1. Zr2PtGeSi (C2/m): r2SCAN+rVV10 volume 17 Å³/atom
2. HfSeTe (No. 164): rev-vdW-DF2 volume 28 Å³/atom
3. Ga2SiTe (No. 122): MS-PBEl volume 26 Å³/atom
4. NiSbTe (No. 198): GGA-PBEsol volume 20 Å³/atom
5. Sc2O (No. 141): r²SCAN volume 16 Å³/atom
6. InY4Se2S (No. 139): HSEsol volume 24 Å³/atom
7. Bi2Hg (No. 164): PET-MAD-S 1.6 (machine-learned potential) volume 33 Å³/atom
8. CuAgBa2 (No. 160): AM05 volume 36 Å³/atom
9. Mo4Zr (No. 87): r2SCAN+rVV10 volume 17 Å³/atom
10. RhYSb (No. 216): GGA-PBEsol volume 22 Å³/atom
11. Zn3BeNaP3 (No. 8): GGA-PBEsol volume 17 Å³/atom
12. lutetium oxybromide (LuOBr) (No. 166): rVV10 volume 20 Å³/atom [experiment: LuOBr (P4/nmm): volume 19.73 Å³/atom (293 K, diffraction)]
13. Pd4Ca4As3P (No. 42): GGA-PBEsol volume 20 Å³/atom
14. Zn4Ga (C2/m): GGA-PBEsol volume 15 Å³/atom
15. NbS2F2 (P-1): rVV10 volume 17 Å³/atom
16. Ga4SeS3 (C2/m): PET-OMat-S+D3(BJ) (machine-learned potential) volume 22 Å³/atom
17. Cu3Ni2Pt (No. 187): GGA-PBEsol volume 12 Å³/atom
18. CaPtAl3 (Fmm2): OFR2 volume 19 Å³/atom
19. CsKCa2Bi2 (P4mm): r²SCAN volume 44 Å³/atom
20. In3Rh (No. 62): r²SCAN volume 21 Å³/atom
21. SnZn5Li6 (No. 71): r²SCAN volume 15 Å³/atom
22. AlRaSiH (No. 156): GGA-PBEsol volume 22 Å³/atom
23. Mo2CrWZr2 (No. 12): r²SCAN volume 18 Å³/atom
24. Y2CaTe3 (No. 71): GGA-PBEsol volume 29 Å³/atom